Compound; Symmetry; System; Functional; Remark; Result; measured
PbMgYTaO6; #216; -; SevenNet-l3i5 (machine-learned potential); -; lowest zone-center optical phonon frequency (negative if imaginary) -274.9 1/cm; -
Ba4Zr4O11; #38; -; MACE-MPA-0 (machine-learned potential); doubtful; lowest zone-center optical phonon frequency (negative if imaginary) 30.65 1/cm; -
LiMgIr8Zn2Ga4; #139; -; MACE-MPA-0 (machine-learned potential); -; "isotropic shear modulus μ (Hill approximation) 91.32 GPa; Hill Young's modulus EH 239.0 GPa; elastic constant C11 311.0 GPa; elastic constant C12 157.6 GPa; elastic constant C13 157.3 GPa; elastic constant C33 306.6 GPa"; -
CdS; #160; -; PET-OMat-S (machine-learned potential); -; "elastic constant C44 15.71 GPa; isotropic Poisson ratio (VRH) 0.349; aggregate compressional wave velocity VP 4.104 km/s; transverse sound velocity vt of the polycrystalline aggregate 1.976 km/s; θD from elastic constants 222.7 K"; "CdS (P63mc): Poisson's ratio 0.38, longitudinal speed of sound 4.5 km/s (single crystal, 300 K, piezoelectrically active mode); CdS (hexagonal, class 6mm, P63mc): transverse speed of sound 1800 m/s (piezoelectrically stiffened shear mode v4D); CdS (wurtzite, P63mc): Debye temperature 215 K (calorimetric, low-temperature limit)"
Sr2TeSe; #123; -; GW (G₀W₀@HSE06); -; computed lowest direct bandgap 2.098 eV; -
Bi2S3; #159; -; MN12-SX; -; computed bandgap 1.75 eV; Bi2S3 (orthorhombic, Pnma): band gap 1.3 eV
PbMn2Cl6; #162; -; DD-RSH-CAM; -; largest local spin magnetic moment μ_spin 4.672 μB; -
TiRuSi; Pnma; -; DFT (PBEsol); -; cell volume per atom 14.2 Å3/atom; TiRuSi (Ima2): volume 14.16 Å³/atom (diffraction)
CN; #58; -; DFT (PBEsol); -; direction-averaged hole mass mh (harmonic mean) 0.631 m₀; -
Mn3Pt4Ni4; #71; (001) in-plane biaxial strain of -1.5%; DFT (PBEsol); "not the ground state; doubtful: the cells may be in different spin or electronic states, so their differences needn't come from the stated change"; DOS spin polarization near EF 30.37 %; -
Sc4Sn3Ge; #25; in the Sc4Ga3Ge lattice; DFT (PBEsol); -; DOS within ~0.2 eV of EF 0.503 states/eV per atom; -
Cr5Fe3; #65; -; DFT (PBEsol); -; cell volume per atom 10.9 Å3/atom; -